Computed values

Crystal & Symmetry & System & experiment & Theory & Remark & Result \\
\hline
Sc$_2$TiAlC & P4/mmm, tetragonal & - & - & r²SCAN & - & intrinsic resistivity at 300 K 29.7 μΩ-cm \\
NaHgSbS$_4$ & I-4, tetragonal & fixed NaHgPS$_4$ cell & - & LDA & - & calculated E$_g$ 1.35 eV \\
Sr4La2AlInO2 & I4/mmm & on the lattice of Ca4La2AlInO2 & - & GGA-PBEsol & without LO-TO splitting & highest phonon wavenumber at q = 0 (without LO–TO splitting) 425 cm^-1 \\
MgGe$_4$O$_9$ & C2, monoclinic & - & - & r2SCAN+rVV10 & - & orientationally averaged effective hole mass (harmonic average) 5.175 m_0 \\
Li$_2$PbGeS$_4$ & I-42m, tetragonal & - & band gap 2.41 eV & HSE & - & calculated E$_g$ 3.08 eV \\
fluorite-type CoSi$_2$ & - & - & - & AM05 & - & N(E) within ~0.4 eV of E$_F$ 0.320 states/eV per atom \\
In$_2$SbBi & I-42d, tetragonal & - & - & r²SCAN & - & D$_{calc}$ 6.313 g/cm^3; mean nearest-neighbour (NN) spacing 2.865 Å; a-axis lattice constant 6.658 Å; unit-cell parameter c 13.30 Å; mean Sb-site bond distance (CN = 4) 2.848 Å \\
PtNbSe$_4$ & P2/m, monoclinic & - & - & r2SCAN+D3(BJ) & - & lowest ω$_{opt}$(Γ) (< 0 if imaginary) -115.8 cm^-1 \\
Ni$_3$Ge & P6$_3$/mmc, hexagonal & - & - & r2SCAN-L & - & N(E) within ~0.2 eV of E$_F$ 0.711 states/eV per atom \\
TiNbCN & P2$_1$/m, monoclinic & - & - & r²SCAN & - & total EPC strength λ 0.656; mean free path of electrons at 300 K 4.352 nm \\
α-V2O5 & Pmmn & +1% biaxial strain in the (001) plane & - & r²SCAN & - & strain energy per atom 2.184 meV per atom; avg. in-plane stress (+ = tension) 2.746 GPa \\
AuAl & P4/nmm & - & AuAl (monoclinic B31, P21/m): band gap 0 eV (metallic, no gap) & HSEsol & - & calculated E$_g$ 0.00 eV \\
Al$_6$P$_3$AsSb$_2$ & P3m1, trigonal & - & - & GAM & - & V/N 24.2 Å^3/atom \\
Sc$_3$AlO & Pm-3m, cubic & - & - & GGA-PBEsol & - & V/N 16.3 Å^3/atom \\
In$_2$GaN$_2$As & P3m1, trigonal & - & - & PET-OMat-S (machine-learned potential) & - & incompressibility 84 GPa \\
MoMn$_2$Si & Fm-3m, cubic & - & - & r²SCAN & without LO-TO splitting & highest phonon wavenumber at q = 0 (without LO–TO splitting) 342 cm^-1 \\